Simulation summary

| Crystal | Space group | Case | Theory | Remark | Result | experimental value |
|---|---|---|---|---|---|---|
| CdMgSSe | P3m1, #156 | - | DFT (PBEsol) | - | ρ_calc 4.049 g/cc; average distance from each atom to its closest neighbor 2.497 Å; length of lattice vector a 4.173 Å; c 6.737 Å; mean distance d_avg of the 4 nearest atoms from the Mg site 2.527 Å | - |
| ScAgSe2 | P-3m1 | +0.75% biaxial strain in the (0001) plane | DFT-LDA | - | average electron effective mass 0.44 m_e | - |
| InAl2As3 | I-4m2 | - | SCAN | - | calculated energy gap 1.46 eV | - |
| HgZnSSe | P3m1, #156 | - | PET-OMAD-S (machine-learned potential) | - | Hill shear modulus 20.63 GPa; Hill-averaged Young's modulus 55.35 GPa; elastic stiffness c11 79.63 GPa; elastic stiffness c12 43.90 GPa; elastic stiffness c13 41.60 GPa; elastic stiffness c33 117.0 GPa | - |
| InAl2PAs2 | P3m1, #156 | uniaxial strain ε = -2.25% along [1-100] | GLLB-SC | - | calculated minimum direct band gap 1.759 eV | - |
| magnesite (magnesium carbonate) | - | P = 9 GPa | DFT (PBEsol) | without LO-TO splitting | highest-frequency Γ mode without LO–TO splitting 1488 cm^-1 | MgCO3 (R-3c) at ambient pressure: highest zone-centre phonon 1446 cm⁻¹ (single crystal, Raman) |
| InAlN2 | R3m | - | PET-OMAD-S (machine-learned potential) | - | Hill shear modulus 72.88 GPa; Hill-averaged Young's modulus 189.6 GPa; elastic stiffness c11 265.5 GPa; elastic stiffness c12 101.3 GPa; elastic stiffness c13 90.09 GPa; elastic stiffness c33 338.4 GPa | - |
| Ta2NbB6 | R-3m, #166 | - | WC | doubtful: it includes the strain energy of another functional's geometry | alloy formation enthalpy from the P6/mmm parent compounds TaB2 and NbB2 -3.373 meV atom⁻¹ | - |
| defect chalcopyrite mercury thiogallate | - | - | PET-OMAD-S (machine-learned potential) | - | bulk modulus B 39 GPa | bulk modulus 48.1 GPa (defect chalcopyrite, powder, high-pressure experiment) |
| Ge5Si | P3m1 | +2.25% biaxial strain in the (11-20) plane | Tersoff (force field) | - | V/N 22.9 Å³/atom | - |
| orthorhombic osmium diboride | - | (010)-plane biaxial strain: +1.2% | DFT (PBE) | - | density of states within about 0.2 eV of the Fermi energy 0.218 states/eV per atom; ΔE vs. the undeformed cell 5.243 meV atom⁻¹; half-trace of the in-plane stress tensor (compression negative) 7.453 GPa | - |
| hexagonal tantalum diboride | - | - | PBE+rVV10L | - | V/N 9.2 Å³/atom | volume 8.81 Å³/atom (diffraction) |